First-principles data

With r²SCAN, we obtain for Hf3Pd2Pb3 (space group P-62m, No. 189) a formation enthalpy of -0.30 eV atom⁻¹.
Calculations on Y4ZrN5 (space group I4/m, No. 87) with r²SCAN-L yield a N(E) within ~0.2 eV of EF of 0.150 states/eV per atom.
With GGA-PBEsol, we obtain for NiSn2 (space group Fmmm) a mean atomic volume of 18.5 Å³/atom.
With GGA-PBEsol, we obtain for In4B2P5Sb (space group P3m1, No. 156) (in the Ga4B2P5Sb lattice) (remark: doubtful) a N(E) within ~0.4 eV of EF of 0.164 states/eV per atom.
With RPA@PBEsol, we obtain for NaPbMnH6 (space group F-43m) (remark: doubtful: it includes the strain energy of another functional's geometry) a formation enthalpy of 0.14 eV atom⁻¹.
Calculations on ZrScP4 (space group P6/mmm, No. 191) with GGA-PBEsol yield a mean atomic volume of 16.0 Å³/atom.
Calculations on Zn4S3Te (space group R3m, No. 160) with HSE yield a theoretical minimum direct energy gap of 1.161 eV.
Calculations on CaScS2 (space group R-3m, No. 166) with SCAN yield a formation enthalpy of -2.26 eV atom⁻¹.
With PET-MAD-S 1.6 (machine-learned potential), we obtain for KHgF3 (space group Pm-3m, No. 221) a polycrystalline P-wave velocity of 3.786 km/s, a transverse acoustic velocity vT in polycrystalline form of 1.491 km/s and a θD from elastic constants of 190.4 K.
Calculations on Pb5SnS6 (space group P2/m, No. 10) (under 4.5 GPa pressure) with BEEF-vdW (remark: doubtful: the gap is so narrow that the bands may be crossed or inverted) yield a theoretical minimum direct energy gap of 0.133 eV.
With GGA-PBEsol, we obtain for Ti4PbSb (space group P-6m2, No. 187) a formation enthalpy of -0.28 eV atom⁻¹.
With GGA-PBEsol, we obtain for AsF3 (space group Fm-3m, No. 225) a mean atomic volume of 9.6 Å³/atom.
With DFT-LDA, we obtain for SrBi2SnO6 (space group R3) (-1.6% biaxial strain in the (10-10) plane) a theoretical minimum direct energy gap of 3.119 eV.
Calculations on C6H6In2F2S4 (space group P-1) (at 1 GPa) with r²SCAN+D3(BJ)-ATM+SOC yield a theoretical minimum direct energy gap of 3.386 eV.
With HSE, we obtain for Au2CdSiSeTe3 (space group P1, No. 1) a theoretical minimum direct energy gap of 1.347 eV.
Calculations on MoPtCo (space group P21/m, No. 11) with GGA-PBEsol (remark: without LO-TO splitting) yield an ω_max(Γ) of 254 cm⁻¹.
Calculations on HfGa2-type TiAl2 (biaxial ε∥ = +0.75%, (001) plane) with r²SCAN yield an a of 3.979 Å, a unit cell dimension c of 24.04 Å, a density of 3.554 g/cm3, an average distance from each atom to its closest neighbor of 2.730 Å, a min. Ti–1NN distance of 2.733 Å and a distance from titanium to the furthest atom in its first coordination sphere of 3.010 Å. Experiment gives unstrained TiAl2 (I41/amd) a = 3.967, c = 24.297 Å and a density of 3.512 g/cm³ (X-ray density).
With r²SCAN+D3(BJ), we obtain for OCl2 (space group I41/amd, No. 141) (under 1 GPa pressure) (remark: doubtful) a direction-averaged hole mass mh (harmonic mean) of 1.895 m0.
Calculations on TiNb2AlC2 (space group P63/mmc, No. 194) (in the TiMo2AlC2 lattice) with MACE-MPA-0 (machine-learned potential) yield an incompressibility of 317 GPa.
Calculations on Mn3AuN (space group P-4m2, No. 115) with MACE-MPA-0 (machine-learned potential) yield an incompressibility of 126 GPa.
With MS1, we obtain for BaSeBr (space group Immm) a direction-averaged hole mass mh (harmonic mean) of 2.127 m0.
Calculations on Ag2HgSnS2Se2 (space group Cm, No. 8) with TM (remark: doubtful) yield an extinction coefficient at 589 nm of 0.889.
Calculations on HfZrTi2Fe2Ru2 (space group P-4m2, No. 115) with GGA-PBEsol yield an elastic tensor component C33 of 377.7 GPa, an elastic tensor component C44 of 69.38 GPa, a νH of 0.309, a polycrystalline P-wave velocity of 5.793 km/s, a transverse acoustic velocity vT in polycrystalline form of 3.048 km/s and a θD from elastic constants of 414.5 K.
Calculations on Ruddlesden–Popper Sr3V2O7 (under 4.5 GPa pressure) with CHGNet 0.3.0 (machine-learned potential) yield a mean atomic volume of 12.5 Å³/atom.